B1 praseodymium arsenide | AM05 | cell parameter a 6.005 Å; vs measured: a = 6.009 Å (NaCl type)
FeSiO3 in Pbca | revPBE+D3 (remark: D3 may have made this false; it relaxed far from the starting structure) | cell parameter a 5.321 Å | b-axis length 19.127 Å | lattice parameter c 8.920 Å; vs measured: a = 5.236 Å (293 K, powder X-ray diffraction, on the paper's own axes)
alpha-quartz germania in P3$_{1}$21, No. 152 | r2SCAN+D3 | cell parameter a 4.946 Å | lattice parameter c 5.656 Å; vs measured: a = 4.99, c = 5.65 Å (α, quartz type (C8))
AsS$_{4}$Tl$_{3}$ in Pnma, No. 62 | vdW-DF-cx | cell parameter a 8.826 Å | b-axis length 10.704 Å | lattice parameter c 9.052 Å; vs measured: a = 8.894, b = 10.855, c = 9.079 Å (diffraction, on the paper's own axes)
zircon-type holmium orthovanadate | BLYP | cell parameter a 7.225 Å | lattice parameter c 6.355 Å; vs measured: a = 7.06, c = 6.25 Å (diffraction)
InVO4 in Cmcm | DFT-r2SCAN | cell parameter a 5.753 Å | b-axis length 8.529 Å; vs measured: a = 5.733, b = 8.501, c = 6.559 Å (powder XRD, on the paper's own axes)
potassium hydroxide (KOH) in P2$_{1}$/c, No. 14 | HSEsol | cell parameter a 5.536 Å | b-axis length 3.909 Å | lattice parameter c 7.803 Å | angle between the a and c axes 111.08 °; vs measured: a = 5.947 Å (77 K, neutron powder diffraction, on the paper's own axes)
K2Hg3Sn2S8 in Aea2 | vdW-DF3-opt2 | cell parameter a 19.620 Å | b-axis length 9.950 Å | lattice parameter c 8.371 Å; vs measured: a = 19.563, b = 9.853, c = 8.467 Å (single crystal, single-crystal X-ray diffraction, on the paper's own axes)
barium metal-I | revPBE | cell parameter a 5.118 Å; vs measured: a = 5.019 Å (bcc, 293 K)
YNi2B2C in I4/mmm | revPBE+D3 | cell parameter a 3.500 Å | lattice parameter c 10.306 Å; vs measured: a = 3.528, c = 10.546 Å (polycrystal, X-ray diffraction)
Sm-211 (BaCuO$_{5}$Sm$_{2}$) | r2SCAN+D4 | cell parameter a 12.339 Å | b-axis length 5.745 Å | lattice parameter c 7.274 Å; vs measured: a = 12.405, b = 5.744, c = 7.283 Å (diffraction, on the paper's own axes)
tetragonal dimanganese boride in I4/mcm, No. 140 | RPBE | cell parameter a 5.103 Å | lattice parameter c 4.203 Å; vs measured: a = 5.149, c = 4.209 Å (tetragonal)